Computed values

Our DFT code (LDA) run on C-face 3C-SiC(111) terminated with 2/3 ML CN and 1/3 ML As under −0.5% strain (remark: counted from the hydrogen-terminated face) finished: surface stress change = -6.38 N/m
r²SCAN run on hexagonal ordered Zr₀.₅Ti₀.₅O (P6̄, no. 174) finished: modulus of rigidity = 128 GPa, Young's modulus E = 320 GPa
r²SCAN run on cubic barium aluminum niobate (Fm3̄m, no. 225) finished: high-frequency dielectric constant ε∞ (r2SCAN) = 4.53
VASP (PBE, half hole) run on H₃CO–Si–O–Si(NH)–OCH₃ surface dimer finished: O 1s core-level shift = 0.14 eV, Si 2p core-level shift of the right atom = 1.78 eV
r2SCAN+rVV10 run on cubic Sc₂OsTl (Fm3̄m, no. 225), (111) slab finished: specific surface energy = 1.5 J/m^2
Our DFT code (PBEsol) run on GaN: the GaN(10−10) surface with 2 Cl and 1 H added, structure 54b3a6 finished: E − E_initial = 0.00 eV
r2SCAN+rVV10 run on LiLaBi (P63/mmc) finished: density ρ = 7.28 g/cm3, E_compound − E_competing phases = -5 meV/atom, cohesion energy = 3.70 eV atom⁻¹, N(EF) = 0.51 per eV per atom
r²SCAN run on CuAl2-type Ta2Ni (I4/mcm) finished: total magnetic moment per atom = 0.0 μB per atom
GGA-PBE run on LiSrPt (P63/mmc) finished: total magnetic moment per atom = 0.0 μB per atom
r2SCAN+D4 run on Zn3SbI3 (Amm2) finished: ΔEf = -0.5 eV atom⁻¹
HSE (33% exact exchange) with PBEsol spin-orbit shift run on phosphorus-doped ZnTe with a dopant concentration of 10^18.85 cm⁻³, grown at 1000 °C and anion share 0.7 finished: acceptor energy level = 0.0447 eV
HSE06+D3 run on rhombohedral arsenic(III) iodide (R3̄, no. 148) finished: total magnetic moment per atom = 0.0 μB per atom
r²SCAN run on tetragonal Ir₃GaB₂ (I4̄m2, no. 119) finished: volume per atom = 12 Å3/atom
r2SCAN+rVV10 run on tetragonal ZrGeSb (I4/mmm, no. 139) finished: density ρ = 7.54 g/cm3, E_compound − E_competing phases = 35 meV/atom, cohesion energy = 4.93 eV atom⁻¹, N(EF) = 0.38 per eV per atom
r2SCAN+rVV10 run on cubic Ra₃SbN (Pm3̄m, no. 221), (110) slab finished: workfunction = 1.6 eV
r²SCAN run on monoclinic Nb₆VS₈ (P2/m, no. 10) finished: ΔEf = -1.2 eV atom⁻¹
r2SCAN+rVV10 run on rhombohedral LiAcTe₂ (R3̄m, no. 166) finished: density ρ = 6.02 g/cm3, E_compound − E_competing phases = 57 meV/atom, cohesion energy = 4.19 eV atom⁻¹
r²SCAN run on cubic UCo (Pm3̄m, no. 221) finished: volume per atom = 18 Å3/atom [measured: UCo (I213): volume 16.05 Å³/atom (diffraction)]
RPBE run on ThFeC2 (Amm2), (113) surface finished: N adsorption energy (RPBE) = -1.62 eV
r²SCAN run on rhombohedral Na₂SiTeO₆ (R3, no. 146) finished: volume per atom = 11 Å3/atom
the learned potential PET-MAD, at its own relaxed structure and not DFT's run on orthorhombic CaCu₂Al₂₀ (Cmcm, no. 63) finished: MLIP-relaxed volume = 16.61 Å3/atom, formation energy ΔEf with structures relaxed and evaluated by a machine-learned interatomic potential = -0.053 eV atom⁻¹, energy relative to competing phases from a machine-learning potential at its own optimized geometries = 59 meV/atom
Our DFT code (PBE-D4) run on SiO₂ with the STF topology at 309 K and 1 bar, binary SF₆/N₂, feed y_SF₆ = 10%, p_des = 0.02 bar finished: fraction desorbed = 0.407 %
GGA-PBEsol run on SiGe on Ge₇Sn (ε = −2%) with Si–Si pairing finished: barrier layer strain (absolute value) = 2.03 %
r2SCAN+rVV10 run on tetragonal SrIr₂Ge₂ (I4/mmm, no. 139), (001) slab, different surface termination finished: specific surface energy = 1.2 J/m^2
r²SCAN run on Tb2NiIr (Pmc21) finished: E_compound − E_competing phases = 33 meV/atom, N(EF) = 0.61 per eV per atom
r2SCAN+rVV10 run on tetragonal CaPdH₂ (P4/mmm, no. 123), (112) slab finished: specific surface energy = 0.9 J/m^2
GGA-PBE run on Be2Zn (Fd-3m) finished: total magnetic moment per atom = 0.0 μB per atom
r2SCAN+rVV10 run on tetragonal KPdAs (P4/nmm, no. 129) finished: total magnetic moment per atom = 0.0 μB per atom
r²SCAN run on scheelite-type SrZnF₄ finished: ΔEf = -3.4 eV atom⁻¹
r2SCAN+rVV10 run on rhombohedral tantalum carbosulfide (R3m, no. 160) finished: sliding barrier ΔE_slide = 1.41 meV Å⁻²
r2SCAN+rVV10 run on tetragonal CsPt₂As₂ (I4/mmm, no. 139), (103) slab finished: workfunction = 3.8 eV
r2SCAN+rVV10 run on tetragonal CsTl₂InCl₄ (I4mm, no. 107) finished: total magnetic moment per atom = 0.0 μB per atom